DFT results

H1 Sb1 Se2 (C2/m) was studied in r2SCAN+D3(BJ), where its volume equals 23.4 Å³/atom.
Within GFN1-xTB (tight binding), Al1 B4 N5 (I-4m2) is found to have a volume of 6.9 Å³/atom.
Within rev-vdW-DF2, La1 N2 Zr1 (R-3m) ((0001) in-plane biaxial strain of +1.5%) is found to have a volume of 14.8 Å³/atom.
Ca2 Ge3 O8 (C2/m) was studied in r²SCAN, where its volume equals 11.7 Å³/atom.
Cu2 Fe1 Pd8 (C2/m) ((001) in-plane biaxial strain of -2%) was studied in MACE-MPA-0 (machine-learned potential), where its volume equals 14.3 Å³/atom.
Within PBEsol, Mo2Ru3 (P3m1) (at 12 GPa) is found to have a volume of 13.6 Å³/atom.
Within SCAN, defect zinc-blende Si3P4 is found to have a volume of 18.6 Å³/atom.
Br5 K2 Na3 (C2/m) was studied in PBEsol, where its volume equals 30.3 Å³/atom.
Within PBEsol, Rb2MnF6 (P63mc) (no spin) is found to have a volume of 15.9 Å³/atom. Experimentally, Rb2MnF6 (P63mc) has a volume of 15.67 Å³/atom (diffraction).
Cu1 Pd1 Ta4 (P4/mmm) was studied in LAK, where its volume equals 17.2 Å³/atom.
Within PBEsol, Al4 Co3 Pt1 (Pmmm) is found to have a volume of 12.1 Å³/atom.
Within PBEsol, O2 Y1 (C2/m) is found to have a volume of 12.6 Å³/atom. Measurements on O2 Y1 (P21/c) find a volume of 17.16 Å³/atom (diffraction).
Sr2CuO3 (Immm) (-1.5% biaxial strain in the (100) plane) was studied in r²SCAN, where its volume equals 14.3 Å³/atom. Measurements on unstrained Sr2CuO3 (Immm) find a volume of 14.54 Å³/atom (diffraction).
Within WC, ilmenite-type zinc metatitanate is found to have a volume of 10.3 Å³/atom.
In6AlSb7 (R3m) (-2% uniaxial strain along [0001]) was studied in r²SCAN, where its volume equals 34.0 Å³/atom.
Within r²SCAN, Al2 As2 In3 Sb3 (Cm) ((001) in-plane biaxial strain of -2%) is found to have a volume of 29.1 Å³/atom.
In1 O1 Si1 (R-3m) was studied in MACE-MPA-0 (machine-learned potential), where its volume equals 16.6 Å³/atom.
Al4 As3 In3 P4 (R3m) was studied in PBEsol, where its volume equals 23.6 Å³/atom.
Sc3Ir2Cd3 (P-62m) was studied in PBEsol, where its volume equals 18.9 Å³/atom.
Within PBEsol, Co4 Ir1 Ti1 (F-43m) (uniaxial strain ∥ [001]: -1.2%) is found to have a volume of 11.7 Å³/atom.
C4H7BrINS2 (Cc) (external pressure of 3 GPa) was studied in rVV10, where its volume equals 12.2 Å³/atom. In the lab, C4H7BrINS2 (Cc) at ambient pressure shows a volume of 14.56 Å³/atom (293 K, diffraction).
hafnium silicon telluride (P4/nmm) was studied in PBEsol, where its volume equals 21.0 Å³/atom. As measured, it has a volume of 21.84 Å³/atom (diffraction).
MgLaIrGe2 (C2) was studied in MACE-MPA-0 (machine-learned potential), where its volume equals 20.2 Å³/atom.
Within SevenNet-0 (machine-learned potential), C2 Si1 Zr1 (R3m) is found to have a volume of 13.4 Å³/atom.